First-principles data

Task: estimate the LDA result for Fe2PdPt (space group I-4m2, #119).
Answer: electronic density of states near the Fermi level (within about 0.4 eV) 1.073 states/eV per atom, spin polarisation of the electronic states near the Fermi level -57.04 % and largest single-site spin moment (m_max) 2.822 Bohr magnetons

Q: What does r2SCAN give for ordered Ba0.5Ca0.5AuBi (space group P-3m1, #164)?
A: The minimum optical phonon frequency ω_min at the Γ point (imaginary modes negative) is 27.11 1/cm.

Task: estimate the r2SCAN result for trimanganese silicide (Mn3Si) (space group Pm-3n, #223).
Answer: magnetic moment per atom 1.3 Bohr magnetons per atom

Q: What does r2SCAN+SOC give for niobium diselenide (NbSe2) (space group P63/mmc, #194)?
A: The V/N is 26 Å³/atom.
In experiments on it, the volume is 21.44 Å³/atom (diffraction).

Task: estimate the r2SCAN+rVV10 result for TiRhCoNi (space group Pmmm, #47).
Answer: magnetic moment per atom 0.4 Bohr magnetons per atom

Task: estimate the HISS result for BeZnTe2 (space group I-42d, #122).
Answer: V/N 25 Å³/atom

Q: What does WC give for copper germanide (Cu3Ge) (space group I4/mmm, #139)?
A: The ΔH_f is 0.0 eV per atom.

Task: estimate the r2SCAN result for TaRu5 (space group Amm2, #38).
Answer: lattice parameter a 4.346 Å, unit-cell parameter b 8.241 Å, unit-cell edge length c 4.755 Å, mass per unit volume 13.38 g cm⁻³, mean NN distance 2.681 Å and average nearest-neighbor distance around Ta (CN = 12) 2.738 Å